Compound, Space group, System, expt., Functional, Remark, Result
indium scandium gallium nitride (In2ScGaN4), R3m, -, -, LDA (VWN), -, calculated energy band gap 1.23 eV
Zr-Ta-Nb compound ZrTaNb2, Fm-3m, -, -, LDA (VWN), -, electronic DOS in a window of about ±0.2 eV centered on the Fermi energy 1.768 states/eV per atom; ⟨v_F⟩ 4.333 10⁵ m/s
Ti3Pt2Au, P4/mmm, on the lattice of Sc3Pt2Au, -, OFR2, -, net spin moment 0.44 μB per atom
titanium aluminum arsenide (Ti6Al2As), P-62m, -, -, hybrid DFT (HSE06), -, calculated energy band gap 0.00 eV
copper gallium iodide (CuGaI4), I-4, -, "a = 6.123, c = 11.497 Å (diffraction)", hybrid DFT (HSE06), -, cell parameter a 6.539 angstrom; c-axis lattice parameter 11.33 angstrom; crystallographic density D_x 4.395 g cm⁻³; average nearest-neighbour interatomic distance 2.587 angstrom; shortest Ga–X distance (X in the first shell) 2.576 angstrom; maximum distance from Ga to its first-shell neighbors 2.576 angstrom
Pd-Ni-Ga compound PdNi2Ga, P4/mmm, +0.8% biaxial strain in the (110) plane, -, PET-OMat-S (machine-learned potential), without LO-TO splitting, ω_max(Γ) 247 cm⁻¹
aluminum gallium nitride (Al2Ga3N5), Imm2, -, -, PET-OMAD-S (machine-learned potential), -, modulus of rigidity (Hill average) 105.2 GPa; Young's modulus E in the Hill approximation 265.4 GPa; Voigt-Reuss-Hill Poisson ratio ν_VRH 0.262; empirical Vickers hardness estimate 15.88 GPa; aggregate compressional wave velocity V_P 8.061 km s⁻¹; aggregate shear-wave velocity V_S 4.576 km s⁻¹
Y-Ru-Co compound Y4RuCo, I422, -, -, HSE03, -, volume 23.9 Å^3/atom
W-Pt compound WPt2, Immm, at 12 GPa, -, rev-vdW-DF2, without LO-TO splitting, ω_max(Γ) 203 cm⁻¹
LuCuOS, Cmme, -, -, TASK, -, calculated energy band gap 1.64 eV
Zn7Se2Te5, R3m, -, -, DFT (PBEsol), -, volume 26.3 Å^3/atom
D022 NbGa3, -, "+1.6% uniaxial strain along [001], other dimensions held", -, DFT (PBEsol), -, "electronic DOS in a window of about ±0.2 eV centered on the Fermi energy 0.169 states/eV per atom; ⟨v_F⟩ 3.481 10⁵ m/s; ħω_p,ab 2.241 eV; product of resistivity and electron mean free path, averaged over directions 44.94 10⁻¹⁶ Ω m²; ρ_0λ within the basal plane 51.04 10⁻¹⁶ Ω m²; ρλ along the c-axis 36.26 10⁻¹⁶ Ω m²"
Cd4MgSe2Te3, Imm2, -, -, DFT (PBEsol), -, calculated energy band gap 0.77 eV
Ti7Ge, Pm-3, -, -, BEEF-vdW, -, volume 16.8 Å^3/atom
titanium tin selenide (TiSnSe4), C2/m, +2.4% biaxial strain in the (100) plane, -, HSEsol+SOC, -, calculated energy band gap 0.00 eV
LiCuAl2SeTe3, P1, -, -, PET-MAD-S 1.6 (machine-learned potential), -, volume 26.9 Å^3/atom
La-Ni-Cu compound LaNi3Cu2, P6/mmm, +2.4% biaxial strain in the (0001) plane, "unstrained LaNi3Cu2 (Haucke compound, P6/mmm): band gap = 0 eV (a metal, no gap)", hybrid DFT (HSE06), -, calculated energy band gap 0.00 eV
lead cadmium tin selenide (PbCdSn2Se4), P2/m, -0.75% uniaxial strain along [100], -, PET-MAD-S 1.6 (machine-learned potential), -, volume 26.8 Å^3/atom
molybdenum iron scandium nitride (MoFe2ScN), P4/mmm, on the lattice of MoFe2GaN, -, DFT (r2SCAN), without LO-TO splitting, ω_max(Γ) 628 cm⁻¹
cesium yttrium zinc selenide (CsYZnSe3), Cmcm, -, "optical gap = 2.41 eV (orthorhombic, (010) face)", DFT (PBEsol), -, calculated smallest valence-to-conduction band gap at the same k-point 2.066 eV
β-MgCl2, P-3m1, -, -, rev-vdW-DF2, doubtful: two programs disagree under rev-vdW-DF2, c-axis lattice thermal conductivity at room temperature 1.460 W/m-K
Au-Cu-Co-Sn compound AuCuCoSn, P3m1, -, -, DFT (r2SCAN), -, volume 16.9 Å^3/atom
BaTiP2S8, P-3, +4.5% biaxial strain in the (0001) plane, -, DFT (r2SCAN), doubtful, average electronic part of the relative permittivity 8.629; zero-frequency electronic refractive index (directional average) 2.938
Sr2Ag4AlPbGe2, C2, -, -, PET-MAD-S 1.6 (machine-learned potential), -, formation energy per atom -0.33 eV atom⁻¹